Computed values

At the revPBE+D3 level, trigonal Se (ε_[112̄0] = -1.5%, uniaxial) (remark: without LO-TO splitting) shows a highest zone-center phonon frequency of 212 cm⁻¹. Experiment gives unstrained Se (P3221) a highest zone-centre phonon of 237 cm⁻¹ (Raman-active A1 mode). According to DFT-PBEsol, Ge2Bi2Te5 (Cm) (-3% uniaxial strain along [010]) has a volume of 31 Å³ per atom. According to DFT-PBEsol, fct CoPt has a density of states within about 0.2 eV of the Fermi level of 1.106 states/eV per atom, a mean Fermi velocity of 3.952 10⁵ m/s, a spin polarisation near the Fermi level of -61.50 %, a shear modulus (Hill average) of 125.8 GPa, a Young's modulus (Hill average) of 323.7 GPa and an elastic constant C11 of 486.0 GPa. Experimentally, CoPt (phase not stated) has a Young's modulus of 196.13 GPa (tempered after quenching, partly ordered). According to PBE+U, the barium gadolinium tungsten oxide Ba₂GdWO₆ (I4/mmm, tetragonal) has a lattice constant a of 6.108 Å and a lattice constant c of 8.482 Å. According to DFT-PBE, Ge3 Si2 Sn1 (P3m1, trigonal) ((112̄0) biaxial strain, ε∥ = -2.4%, ε⊥ = 0) has a calculated band gap of 0.0 eV. According to optB88-vdW, In4PAs2Sb (Amm2) (+6.75% shear strain between [001] and [100]) has an energy relative to the unstrained cell of 12.77 meV/atom and a shear stress of 1.980 GPa. According to PET-OMat-S (machine-learned potential), BaCu₃Ga₄ intermetallic (P4/mmm, tetragonal) (under biaxial strain of +0.5% in the (001) plane) has a volume of 19 Å³ per atom. At the GW (G0W0 from PBE) level, Cd1 S1 Se2 Zn2 (P3m1, trigonal) shows a calculated band gap of 1.9 eV. According to r²SCAN0, rutile-type VF₂ has a largest spin moment on one atom of 2.738 μB. According to HSE06@PBE, Ag1 H4 O4 Sb1 (P2/m, monoclinic) has a calculated smallest direct gap of 2.826 eV. At the SevenNet-l3i5 (machine-learned potential) level, RhCo intermetallic (P6̄m2, hexagonal) (under biaxial strain of -2.4% in the (101̄0) plane) shows a lowest optical phonon at the zone centre (negative if imaginary) of 154.7 cm⁻¹. According to GLLB-SC, As2 Ga3 P1 (Cc, monoclinic) has a mean electron effective mass of 0.07 electron masses. At the SevenNet-l3i5 (machine-learned potential) level, Fe2CoNi (P2/m) shows a volume of 11 Å³ per atom. According to DFT (LDA), ordered In₀.₅Al₀.₅N (Pna2₁, orthorhombic) has a formation energy of -1.1 eV per atom. At the DFT-PBEsol level, the calcium titanium manganese oxide Ca₂TiMnO₆ (Fm3̄m, cubic) (remark: not the ground state) shows a density of 4.308 g/cm³, a mean distance to the nearest neighbour of 2.025 Å, a lattice constant a of 7.548 Å and a mean distance from the Ca site to its 12 nearest neighbours of 2.669 Å. According to DFT-PBEsol, ordered AlSe₀.₂₅S₀.₇₅ (Pm, monoclinic) has a transverse speed of sound in a polycrystal of 2.457 km/s and an elastic Debye temperature of 285.0 K.